Simulation summary

Crystal	Symmetry	System	Theory	Result	expt.
Ba₃SrNb₂O₉	P-3m1	(0001) biaxial strain, ε = -1.2%	DFT (LDA)	volume 15 Å³/atom	unstrained Ba3SrNb2O9 (P63/mmc): volume 16.33 Å³/atom (diffraction)
K2InI5	C2	-	AM05	calculated smallest direct gap 2.022 eV	-
Ga2N	R-3m	-	DFT (r2SCAN)	calculated band gap 0.0 eV	-
ordered K₀.₅Li₀.₅F	C2/m	-	hybrid DFT (HSE06)	calculated band gap 8.2 eV	-
Pd	Fm-3m	-	TPSS	density of states within about 0.2 eV of the Fermi level 2.217 states/eV per atom; mean Fermi velocity 2.900 10⁵ m/s; Drude plasma energy (mean over directions) 7.270 eV; resistivity times mean free path, ρλ (mean over directions) 4.300 10⁻¹⁶ Ω m²	plasma energy 5.46 eV (Drude fit by eye to infrared optical constants)
SnVS3Se	P3m1	on the lattice of SnTaS3Se	r2SCAN+SOC	magnetic moment 0.2 μB/atom	-
ZnZr₂Ti	P4/mmm	-	PET-MAD-S 1.6 (machine-learned potential)	elastic constant C44 64.73 GPa; Poisson's ratio (Hill average) 0.376; longitudinal speed of sound in a polycrystal 4.497 km/s; transverse speed of sound in a polycrystal 2.004 km/s; elastic Debye temperature 249.9 K	-
La₄Pt₄Bi₃Sb	Imm2	-	r2SCAN+SOC	calculated band gap 0.0 eV	-
Ti₃S₂Se₄	P3m1	-	rVV10	volume 22 Å³/atom	-
GaAl₂BSb₄	Pm	-	DFT (PBEsol)	formation energy 0.1 eV/atom	-
YNi₃Ag₂	P6/mmm	-	hybrid DFT (HSE06)	volume 16 Å³/atom	-
chalcopyrite zinc tin phosphide	I-42d	+1.6% uniaxial strain parallel to [001]	hybrid DFT (HSE06)	volume 23 Å³/atom	-